Simulation summary

* CsInHf2O6 (P-1): r2SCAN+rVV10 volume 17 Å³/atom
* AcInSi (Imma): DFT (r2SCAN) volume 28 Å³/atom
* Na2ZrBr6 (R-3): rev-vdW-DF2 volume 30 Å³/atom
* CaGeCl4 (C2/m): vdW-DF-cx volume 27 Å³/atom
* K3VO4 (P2_13): DFT (r2SCAN) volume 18 Å³/atom; vs experimental value: K3VO4 (I-42m): volume = 17.82 Å³/atom (diffraction)
* Ni6InTe2 (Cmcm): r2SCAN+rVV10 volume 15 Å³/atom
* tetragonal Mo2B (I4/mcm): DFT-PBE volume 12 Å³/atom; vs experimental value: volume = 12.15 Å³/atom (diffraction)
* La3BiO4I4 (Pmm2): DFT (r2SCAN) volume 27 Å³/atom
* Cs2GeCl6 (Fm-3m): vdW-DF-cx volume 29 Å³/atom; vs experimental value: volume = 29.56 Å³/atom (diffraction)
* Sr2SnSe3 (Imm2): r2SCAN+rVV10 volume 30 Å³/atom
* Dy6Ni16Ge7 (Fm-3m): DFT (r2SCAN) volume 14 Å³/atom
* Ca3PrPd4 (P4/mmm): DFT (r2SCAN) volume 22 Å³/atom
* CdSb2S4 (C2/m): DFT (r2SCAN) volume 28 Å³/atom
* Rb2LiPS4 (P4_2/nnm): r2SCAN+rVV10 volume 24 Å³/atom
* Ni6Co3S8 (R-3m): DFT-PBE volume 15 Å³/atom
* BaSrScAlPo5 (Cmc21): r2SCAN+rVV10 volume 36 Å³/atom
* ThRh2 (P6_3/mmc): DFT (r2SCAN) volume 19 Å³/atom; vs experimental value: volume = 18.09 Å³/atom (diffraction)
* ScZrN2 (R-3m): hybrid DFT (HSE06) volume 12 Å³/atom
* La3C2N2 (I4/mmm): r2SCAN+rVV10 volume 18 Å³/atom
* AcNiGe (P4/nmm): r2SCAN+rVV10 volume 22 Å³/atom
* Pd5TlAs (P4/mmm): DFT (r2SCAN) volume 17 Å³/atom
* MgZnO2 (I4_1/amd): DFT (r2SCAN) volume 10 Å³/atom
* Rb5GdO4 (P2_1/m): DFT (r2SCAN) volume 23 Å³/atom
* antifluorite Li2Po: DFT (r2SCAN) volume 25 Å³/atom
* TlBeF5 (I-4): r2SCAN+rVV10 volume 13 Å³/atom
* AcAuTl (F-43m): DFT (r2SCAN) volume 32 Å³/atom
* HfW2O8 (P-3m1): rev-vdW-DF2 volume 16 Å³/atom
* LaBiCl6 (P-6): r2SCAN+rVV10 volume 26 Å³/atom
* Pt6In4B (R-3m): DFT (r2SCAN) volume 18 Å³/atom
* ScTi10As12 (P3m1): DFT (r2SCAN) volume 18 Å³/atom
* NdNiAl (Pnma): DFT-PBEsol volume 19 Å³/atom
* CsSbO3 (R-3): r2SCAN+rVV10 volume 19 Å³/atom